HISS gives V$_5$Al in Cmmm (at 10 GPa) an average volume per atom of 13 Å³ per atom.

r2SCAN predicts that W$_2$Ru$_3$Ag$_3$ in Amm2 (on the lattice of W2Ru3Ir3) has an average nearest-neighbor distance ⟨d$_{NN}$⟩ of 2.609 Å and a mean distance between the silver site and the 12 closest atoms of 2.731 Å.

HSE12 gives Pd$_2$CuIn in I4/mmm a computed band gap E$_g$ of 0.0 eV.

MACE-MPA-0 (machine-learned potential) predicts that Hf$_4$GaPb in I422 has an average volume per atom of 21 Å³ per atom.

HISS predicts that Ni$_2$TaAl$_3$ in Cmmm (on the lattice of Ti2TaAl3) (remark: without LO-TO splitting) has a highest-frequency Γ mode without LO–TO splitting of 313 1/cm.

r2SCAN+SOC gives PdAuSn4 in P4/mmm an average volume per atom of 24 Å³ per atom.

HSE06 predicts that AgGa$_3$As$_2$Se$_2$ in P-4m2 (-1.2% biaxial strain in the (110) plane) has a length of lattice vector a of 4.009 Å, a unit-cell parameter c of 11.85 Å, a mass per unit volume of 5.448 g/cm³, an average nearest-neighbor distance ⟨d$_{NN}$⟩ of 2.470 Å, a smallest first-neighbour distance of selenium of 2.447 Å and a longest Se bond length in the first coordination shell of 2.640 Å.

r2SCAN+D3(BJ) gives scheelite ScVO$_4$ (+1.5% biaxial strain in the (001) plane, other dimensions held) (remark: without LO-TO splitting) a highest-frequency Γ mode without LO–TO splitting of 824 1/cm. In experiments on unstrained ScVO4 (I41/a), the highest zone-centre phonon is 826.1 cm⁻¹ (powder, Raman).